Simulation summary

DFT-r2SCAN predicts that TaLaO$_4$ (P$\bar{4}$m2) has a calculated band-gap energy of 2.4 eV.

DFT (LDA) gives BiBaO$_2$Cl (Cmcm) (+2% biaxial strain in the (001) plane) a longest O–neighbour distance in the first coordination sphere of 2.179 angstrom and a perpendicular strain ε$_⊥$ along the (001) normal of -0.832 %.

DFT-PBE predicts that Sn2GeSi3N8 (Pm) (+2.25% shear strain between [010] and [100]) has a strain energy E$_s$ of 0.937 meV/atom and a σ$_{shear}$ of 1.040 GPa.

DFT (LDA) predicts that Na2H2OTe (Pm) has a CBM effective mass of 0.41 m_0.

GW (G0W0 from PBE) predicts that AlH$_3$ (R$\bar{3}$c) (at 1.5 GPa) has a calculated band-gap energy of 4.6 eV. When AlH3 (R-3c) at ambient pressure is measured, the optical gap is 3.72 eV (powder, UV-vis diffuse reflectance absorption edge).

DFT-PBE predicts that diamond (C) has an isotropic Poisson ratio (VRH) of 0.074, a Vickers hardness (empirical model) of 78.07 GPa, a longitudinal wave velocity of the polycrystalline aggregate of 17.93 km s⁻¹, an isotropic aggregate V$_S$ of 12.16 km s⁻¹ and a Debye temperature Θ$_D$ from the average sound velocity of 2210 K. When C (Fd-3m) is measured, the Poisson's ratio is 0.069 (diamond, CVD diamond), the Knoop hardness is 7000 kgf/mm² (diamond, 298 K), the longitudinal speed of sound is 18200 m/s (diamond, natural diamond), the transverse speed of sound is 12.8 km/s (diamond) and the Debye temperature is 1860 K (diamond, approximate).

DFT-PBE gives GaP (on the lattice of InP) a bulk modulus B of 19 GPa. As measured, unstrained GaP (zincblende, F-43m) has a bulk modulus of 88.7 GPa.

vdW-DF predicts that RbK2Mn2F7 (I4/mmm) (+1% biaxial strain in the (001) plane) (remark: not the ground state) has a net magnetic moment μ of 0.8 μB/atom.

LDA (VWN) gives defect chalcopyrite Ga$_2$CdTe$_4$ (+1.5% uniaxial strain along [001]) a calculated band-gap energy of 0.8 eV.

DFT-PBEsol gives MnPt$_2$Fe (Pmmm) (-1% uniaxial strain along [010]) a longest Pt–neighbour distance in the first coordination sphere of 2.759 angstrom and an avg. transverse strain ε$_T$ of 0.376 %.

EAM (force field) gives Au$_3$Co$_2$Fe$_2$ (I4mm) (remark: doubtful: it relaxed to a cell whose proportions differ from the given one's by over 8%; without LO-TO splitting) a highest Γ-point phonon frequency of 257 1/cm.

MACE-MPA-0 (machine-learned potential) gives Na2ClI (R-3m) a volume of 29 Å^3/atom.

DFT-PBE predicts that RuCo2TiSi4 (R-3m) (on the lattice of RuCo2NiSi4) has a mean nearest-neighbour (NN) spacing of 2.377 angstrom and an average Ti-site bond length (8 nearest neighbors) of 2.483 angstrom.

GFN1-xTB (tight binding) predicts that ZrTi3O8 (C222) (+2.4% shear strain between [100] and [010]) (remark: doubtful: the cells may differ in a second way, such as a distortion that only some of them made, so their differences needn't come from the stated change) has a calculated band-gap energy of 1.9 eV.

DFT (LDA) gives WMoS2Te2 (P3m1) a volume of 20 Å^3/atom.

DFT-r2SCAN gives fresnoite (TiBa$_2$Si$_2$O$_8$) (+4.5% biaxial strain in the (001) plane) (remark: doubtful) a strain energy E$_s$ of 40.82 meV/atom.

PBE+D3(BJ) gives ZnCdO$_2$ (Pmc2$_1$) (+0.75% biaxial strain in the (010) plane) a volume of 14 Å^3/atom.

DFT-PBEsol predicts that BiSbO$_4$ (P$\bar{1}$) (at 5 GPa) has a H − H(P$\bar{4}$m2) of -278.0 meV/atom.

DFT-PBEsol predicts that VTiZr$_2$Si$_4$ (Pmm2) (at 3 GPa) has a volume of 16 Å^3/atom.

DFT (LDA) gives CaHCl (P6$_3$/mmc) a direction-averaged optical dielectric constant of 3.897.

LDA+U gives Ti$_2$SnBa$_3$O$_9$ (Cmmm) a hole effective mass (harmonic mean over directions) of 1.110 m_0.

DFT-PBEsol gives Li6CdIn5 (P3m1) (-2.4% biaxial strain in the (0001) plane) a perpendicular strain ε$_⊥$ along the (0001) normal of 0.477 %.

SevenNet-l3i5 (machine-learned potential) gives Ni$_3$Pt$_2$CoSi$_6$ (P4mm) (-0.5% biaxial strain in the (001) plane) a strain energy E$_s$ of 0.343 meV/atom and an avg. in-plane stress (+ = tension) of -0.884 GPa.

DFT-r2SCAN gives CoRuSi$_2$ (P4/mmm) (remark: doubtful: it includes the strain energy of another functional's geometry) an E$_{form}$ of -0.4 eV per atom.

DFT (LDA) gives In2GaP3 (Imm2) (on the lattice of In2GaAs3) a Debye temperature Θ$_D$ from the average sound velocity of 325.4 K.

MACE-MPA-0 (machine-learned potential) predicts that SnAuAg (I4mm) has a C44 of 13.48 GPa and an isotropic Poisson ratio (VRH) of 0.427.

DFT-PBE predicts that PdCo$_2$Fe (P$\bar{6}$m2) has a net magnetic moment μ of 1.5 μB/atom.

DFT-PBEsol gives Zr$_2$N (P4$_2$/mnm) a bulk modulus B of 188 GPa.

MACE-MPA-0 (machine-learned potential) predicts that Zr$_5$Hf$_3$N$_8$ (P$\bar{6}$m2) (P-6m2 order with 38% unlike pairs) has a volume of 12 Å^3/atom.

MACE-MPA-0 (machine-learned potential) predicts that Al$_2$GaInS$_6$ (R3) has an arithmetic mean of the Voigt and Reuss shear moduli of 25.14 GPa, a Young's modulus (Voigt–Reuss–Hill average) of 68.49 GPa, a C11 of 139.3 GPa, a C12 of 74.64 GPa, a C13 of 46.01 GPa and a C33 of 136.3 GPa.

DFT-r2SCAN predicts that SnSi$_3$O$_8$ (C2/m) (-3% biaxial strain in the (010) plane) has a hole effective mass (harmonic mean over directions) of 1.273 m_0 and an avg. in-plane stress (+ = tension) of -17.20 GPa.

DFT-PBEsol gives W2Mo3N5 (P-6m2) (-1.6% biaxial strain in the (0001) plane) (remark: doubtful) a density of electronic states g(E) within roughly 0.2 eV on either side of the Fermi level of 0.543 states/eV per atom and a strain energy E$_s$ of 11.21 meV/atom.